Compound & Symmetry & Theory & Remark & Result & experimental value \\
\hline
Ga2PSb & Cm & DFT-LDA & doubtful: the gap is so narrow that the bands may be crossed or inverted & theoretical band gap 0.10 eV & - \\
ZrGeO4 & I41/amd & MACE-MPA-0 (machine-learned potential) & - & volume 12.2 Å³ per atom & ZrGeO4 (I41/a): volume 10.41 Å³/atom (diffraction) \\